Simulation summary

According to DFT-PBEsol, strontium iridium oxide (Sr2IrO4) (I4/mmm, #139) has a cell volume per atom of 13.7 Å³/atom. Experiment gives Sr2IrO4 (I41/acd) a volume of 13.89 Å³/atom (diffraction).

According to Tersoff (force field), hexagonal-diamond Ge (P6_3/mmc, #194) (+1.5% biaxial (0001) strain at constant perpendicular cell length) (remark: without LO-TO splitting) has a highest optical phonon frequency at Γ of 321 cm^-1. Experiment gives unstrained Ge (4-layer polytype, P63/mmc) a highest zone-centre phonon of 299 cm⁻¹ (powder, Raman).